Simulation summary

Task: estimate the rev-vdW-DF2 result for titanium [#191].
Answer: bulk elastic modulus 118 GPa
As measured, Ti (P6/mmm) has a bulk modulus of 107 GPa (equation of state from high pressure-temperature diffraction).

Task: estimate the GGA-PBEsol result for PbZnSc2 [#123] (+4.5% uniaxial strain along [100]).
Answer: V/N 21 Å3/atom

Q: What does GGA-PBE give for TiSi2O6 [#15]?
A: The enthalpy of formation is -2.9 eV per atom.

Task: estimate the GGA-PBEsol result for InCuAg2 [#156] (at 2 GPa).
Answer: calculated electronic band gap 0.0 eV

Q: What does r²SCAN give for IrC [Pnma]?
A: The V/N is 11 Å3/atom.

Q: What does RPBE give for manganese monoantimonide [#194] (remark: doubtful)?
A: The average Fermi velocity is 4.615 10⁵ m/s.

Q: What does GGA-PBEsol give for AlScB2N4 [#6] (-2% uniaxial strain along [001])?
A: The distance from B to its farthest first-shell neighbor is 1.734 Å and the avg. transverse strain εT is 0.701 %.

Q: What does PET-OMat-S (machine-learned potential) give for NiAl5Ta2Ti2 [#99]?
A: The C44 is 112.3 GPa, the ν_VRH is 0.273, the longitudinal sound velocity vl (polycrystalline) is 5.745 km/s, the polycrystalline transverse sound velocity is 3.211 km/s and the θD from elastic constants is 425.9 K.